First-principles data

Ga-doped polar orthorhombic Hf0.5Zr0.5O2 (Pca2₁) with Ga on 12.5% of cation sites and charge-compensating vacancies on 3.12% of O sites, stress-free, Hf14Zr14Ga4O62 SQS supercell, one configuration
functional: PBEsol
remark: not checked against measurements
lattice constant a: 5.244 Å
lattice constant b: 5.013 Å
lattice constant c: 5.056 Å

HfO2 (polar orthorhombic, No. 29) doped with Gd and Nb on 3.12% and 3.12% of the cation sites respectively, stress-free, Hf30GdNbO64 SQS supercell, one configuration
functional: HSE06
remark: not checked against measurements
lattice constant a: 5.255 Å
lattice constant b: 5.042 Å
lattice constant c: 5.071 Å

perovskite CaTiO3 with 2 Nb for Ti and 1 Ca vacancy in 8 formula units, lowest arrangement found, stress-free, space group P1, pseudocubic axes a ≤ b ≤ c
functional: LDA
remark: not checked against measurements
lattice constant a: 3.779 Å
lattice constant b: 3.787 Å
lattice constant c: 3.793 Å
volume per formula unit: 54.28 Å³
mean bond angle at the anions that join octahedra: 153.1 degrees
largest deviation of a cell angle from 90°: 1.3 degrees

LiRh2Ge (lithium rhodium germanide) (space group Fm-3m)
functional: RPBE
lattice constant a: 5.956 Å

wurtzite GaN with Ca on 16.7% of the cation sites and Hf on 16.7% of the cation sites, (0001) film at 0% biaxial strain, one quasi-random Ga32Ca8Hf8N48 cell
functional: r2SCAN+rVV10
remark: not checked against measurements
lattice constant a: 3.348 Å
lattice constant c: 5.286 Å

YCu2Ge2 (yttrium copper germanide) (space group I4/mmm)
functional: r2SCAN
lattice constant a: 4.034 Å
lattice constant c: 10.249 Å
experiment: a = 4.035, c = 10.303 Å (CeAl2Ga2 type)

zinc blende ZnO with Sr on 4.17% of the cation sites, stress-free, one quasi-random Zn46Sr2O48 cell
functional: r2SCAN+rVV10
remark: not checked against measurements
lattice constant a: 4.574 Å

anatase TiO2 with 2 Y for Ti and 2 interstitial H in 8 formula units, lowest arrangement found, stress-free, space group P1, the ideal anatase cell's axes a ≤ b
functional: PBEsol
remark: not checked against measurements; the anatase cell is partly reconstructed
lattice constant a: 3.587 Å
lattice constant b: 3.803 Å
lattice constant c: 10.891 Å
volume per formula unit: 36.62 Å³
largest deviation of a cell angle from 90°: 9.4 degrees

Sc-doped polar orthorhombic HfO2 (Pca2₁) with Sc on 6.25% of cation sites and charge-compensating vacancies on 1.56% of O sites, (001) film, biaxial strain ε = +3%, one quasi-random cation arrangement in a Hf30Sc2O63 cell
functional: PBEsol
remark: not checked against measurements
lattice constant a: 5.378 Å
lattice constant b: 5.168 Å
lattice constant c: 4.971 Å

rs-GaN with 4.17 cation% Zn and 4.17 cation% Hf, stress-free, Ga44Zn2Hf2N48 SQS supercell, one configuration
functional: PBEsol
remark: not checked against measurements
lattice constant a: 4.243 Å

Li2Sb (lithium antimonide) (space group P-62c)
functional: r2SCAN
lattice constant a: 7.941 Å
lattice constant c: 6.520 Å
experiment: a = 7.946, c = 6.527 Å (diffraction)

Hf-doped SrTiO3 perovskite (2 Hf replacing Ti per 8 f.u.), one quasi-random cell, stress-free, space group Cmc21, pseudocubic axes a ≤ b ≤ c
functional: LDA
remark: not checked against measurements; functionals give different space groups
lattice constant a: 3.903 Å
lattice constant b: 3.903 Å
lattice constant c: 3.905 Å
volume per formula unit: 59.49 Å³
mean bond angle at the anions that join octahedra: 166.0 degrees
largest deviation of a cell angle from 90°: 0.2 degrees

calcium- and oxygen-doped cubic rocksalt Al0.67Sc0.33N (4.17% of cation sites and 4.17% of anion sites, respectively), stress-free, Al30Sc16Ca2N46O2 SQS supercell, one configuration
functional: LDA
remark: not checked against measurements
lattice constant a: 4.211 Å

Al0.67Sc0.33N (wurtzite), Hf content 18.8% of cation sites, compensating cation vacancies 6.25% of cation sites, stress-free, Al20Sc16Hf9N48 SQS supercell, one configuration
functional: r2SCAN
remark: not checked against measurements
lattice constant a: 3.477 Å
lattice constant c: 4.623 Å

Ca-Pd-Cd compound CaPdCd (space group Pnma), short axis b, intermediate axis a, long axis c
functional: r2SCAN
lattice constant a: 7.282 Å
lattice constant b: 4.310 Å
lattice constant c: 8.529 Å

rs-GaN with 16.7 cation% Zn and 16.7 cation% Si, stress-free, Ga32Zn8Si8N48 SQS supercell, one configuration
functional: PBEsol
remark: not checked against measurements
lattice constant a: 4.197 Å